{"compound": "LaIr3B2", "space_group": "P6/mmm", "method": "revTPSS", "crystal density [g cm⁻³]": 14.94, "N(EF) [per eV per atom]": 0.39}
{"compound": "α′-Ag3In", "space_group": "Pm-3m", "method": "r2SCAN+rVV10", "B0 [GPa]": 101}
{"compound": "Be2Al8SiO16", "space_group": "R3m", "method": "r2SCAN meta-GGA", "crystal density [g cm⁻³]": 3.67, "ΔE vs. competing phases [meV/atom]": 75, "cohesion energy [eV/atom]": 6.37}
{"compound": "FeNi2BeB2", "space_group": "Fmm2", "system": "(111) surface plane", "method": "r2SCAN meta-GGA", "surface energy σ [J/m2]": 2.3}
{"compound": "Mg11Cu2Sb8", "space_group": "P-1", "method": "r2SCAN meta-GGA", "modulus of rigidity (G) [GPa]": 21, "Young's modulus E [GPa]": 55}
{"compound": "Sc5As4Se", "space_group": "I4/m", "system": "spin-orbit: if heavy", "method": "phonons alone in r2SCAN, at 300 K", "phonon-limited electrical resistivity at room temperature [μΩ-cm]": 16.78, "electron λ_mfp (300 K, r2SCAN, any SOC correction applied) [nm]": 16.5}
{"compound": "Ag2Mo3Te6", "space_group": "C2/m", "method": "r2SCAN+rVV10", "formation energy from the elements [eV/atom]": -0.1}
{"compound": "Rh2Ir", "space_group": "R-3m", "system": "wavelength: 633, thickness: 10", "method": "DFT (PBEsol)", "minimum plasma frequency over polarization directions [eV]": 7.45, "ωp,mid/ωp,max (principal values)": 1, "R at 633 nm [%]": 77, "localized surface plasmon resonance quality factor −ε1/ε2 at 633 nm": 0.68, "perceptual lightness L*": 91, "a* value": -2}
{"compound": "CuPt2AuO6", "space_group": "Cmmm", "method": "r2SCAN+U", "modulus of rigidity (G) [GPa]": 46, "Young's modulus E [GPa]": 127}
{"compound": "Bi6MoO12", "space_group": "R-3", "method": "HSE06 hybrid DFT", "calculated direct band gap [eV]": 2.98}
{"compound": "Rh3InBi2", "space_group": "P6/mmm", "system": "(0001) surface plane", "method": "r2SCAN+rVV10", "work function [eV]": 4.2}
{"compound": "NaTaO3", "space_group": "R3c", "method": "r2SCAN+rVV10", "formation energy from the elements [eV/atom]": -2.9, "observed": "NaTaO3 (orthorhombic perovskite, Pnma): formation enthalpy = -1378 kJ/mol (powder, 298 K, oxide melt solution calorimetry with thermochemical cycle)"}